DFT-LDA gives ordered SnS<sub>1.5</sub>Se<sub>0.5</sub> [P3m1] a calculated direct gap E<sub>g</sub>,dir of 1.007 eV.

GGA-PBEsol gives MoSi<sub>4</sub>Ti<sub>3</sub> [Pm] a near-Fermi-level density of states (DOS, window half-width ≈ 0.2 eV) of 0.603 states/eV per atom.

GGA-PBEsol gives AsILuRb [R3m] an elastic stiffness c13 of 15.68 GPa, an elastic stiffness c33 of 48.22 GPa, an elastic stiffness c44 of 14.88 GPa, a ν (Hill average) of 0.262, a longitudinal wave speed c<sub>L</sub> in a polycrystal of 2.947 km/s and a S-wave velocity of the polycrystalline material of 1.674 km/s.

HSE03 gives a sheet of WMoSe2Te2 (remark: doubtful) a valence band maximum below the vacuum level of 4.95 eV.

MACE-MPA-0 (machine-learned potential) gives Pb<sub>4</sub>SnTe<sub>6</sub>Zn [P-3m1] an E<sub>f</sub> of -0.35 eV/atom.

SCAN predicts that Al<sub>3</sub>InN<sub>5</sub>Y [Imm2] has a calculated band gap E<sub>g</sub> of 1.88 eV.

GFN1-xTB (tight binding) gives CoNi<sub>3</sub>Si<sub>4</sub> [Pm] (+3% biaxial strain in the (100) plane) (remark: doubtful: it relaxed to a cell whose proportions differ from the given one's by over 8%) an E<sub>strain</sub> of 7.957 meV atom⁻¹ and a mean in-plane normal stress in the tension-positive convention of 3.187 GPa.

PET-OMAD-S (machine-learned potential) predicts that Sc4AlInN6 [C2/m] (-0.5% uniaxial strain along [010]) has an E<sub>strain</sub> of 0.329 meV atom⁻¹ and a uniaxial stress σ (positive in tension) of -1.869 GPa.

SevenNet-l3i5 (machine-learned potential) gives ordered InTe<sub>0.5</sub>S<sub>0.5</sub> [Fmmm] (+1% biaxial strain in the (010) plane) an E<sub>strain</sub> of 0.745 meV atom⁻¹ and a mean in-plane normal stress in the tension-positive convention of 0.383 GPa.

PBE+D3(BJ) predicts that AlInN2 [P-6m2] has a density ρ of 4.054 g/cm^3, a mean distance to the closest neighbouring atom of 1.953 Å, a unit-cell edge length a of 3.382 Å, a lattice constant c of 7.021 Å and a mean distance between the indium site and the 3 closest atoms of 1.953 Å.

Experimentally, unstrained HLi (Fm-3m) has a highest zone-centre phonon of 590.4 cm⁻¹ (zone-centre TO phonon). GGA-PBEsol predicts that B1 HLi (-3% biaxial strain in the (111) plane, other dimensions held) (remark: without LO-TO splitting) has a maximum zone-center phonon frequency (no LO-TO splitting) of 692 cm^-1.

GGA-PBEsol gives Ge<sub>2</sub>PbSi [P3m1] a V/N of 26.1 Å³/atom.

Measurements on CsAgO (I4/mmm) find a volume of 26.96 Å³/atom (diffraction). GGA-PBEsol predicts that CsAgO [I4/mmm] (started as I4/m) has a V/N of 26.3 Å³/atom.

DFT-LDA gives PSbSr [P4/nmm] (remark: doubtful: the k-mesh, or the interpolation on it, may be too coarse) a near-Fermi-level density of states (DOS, window half-width ≈ 0.2 eV) of 0.089 states/eV per atom.

Experimentally, Na3S4Sb (P-421c) at ambient pressure has a volume of 23.39 Å³/atom (diffraction). r²SCAN predicts that cubic Na<sub>3</sub>S<sub>4</sub>Sb (at 0.5 GPa) has a V/N of 22.5 Å³/atom.

MACE-MPA-0 (machine-learned potential) predicts that MnCoNi6 [P4/mmm] (+3% biaxial strain in the (001) plane) has a V/N of 11.5 Å³/atom.

r²SCAN+rVV10 gives a 2D sheet of Mo2 Re1 S3 Se3 (both in-plane lattice constants changed by -1.5%) (remark: doubtful) an E<sub>vac</sub> − E<sub>F</sub> of 4.10 eV.

r²SCAN predicts that ordered Na<sub>0.5</sub>Li<sub>0.5</sub>YS<sub>2</sub> [P-1] (P-1 order) has an average electron effective mass of 0.53 m₀.

MACE-MPA-0 (machine-learned potential) predicts that Ag<sub>3</sub>Ni [P4/mmm] (-0.5% uniaxial strain along [110]) has a V/N of 16.2 Å³/atom.

rVV10 gives NiGeSe2 [P4mm] a calculated band gap E<sub>g</sub> of 0.00 eV.

r²SCAN predicts that chalcopyrite CuGaS<sub>2</sub> (+2.4% biaxial strain in the (100) plane, other dimensions held) has a mean distance to the closest neighbouring atom of 2.328 Å, a shortest S–neighbor distance in the first coordination shell of 2.325 Å and a largest S–ligand distance in the first coordination shell of 2.338 Å.

GGA-PBE gives a two-dimensional structure of SbSe<sub>4</sub>V (remark: doubtful) a spin polarisation of the electronic states near the Fermi level of 38.17 %.

As measured, unstrained Bi2GeTe4 (alloy, R-3m) has a band gap of 0.18 eV (10 K, photon-energy-dependent ARPES). r²SCAN+rVV10 predicts that Bi<sub>2</sub>GeTe<sub>4</sub> [R3m] (+1.5% biaxial strain in the (0001) plane) has a calculated band gap E<sub>g</sub> of 0.38 eV.

GGA-PBEsol gives C<sub>5</sub>HfNb<sub>2</sub>Ta<sub>2</sub> [Cm] (+0.8% biaxial strain in the (001) plane) a near-Fermi-level density of states (DOS, window half-width ≈ 0.2 eV) of 0.317 states/eV per atom, an E<sub>strain</sub> of 3.190 meV atom⁻¹ and a mean in-plane normal stress in the tension-positive convention of 5.477 GPa.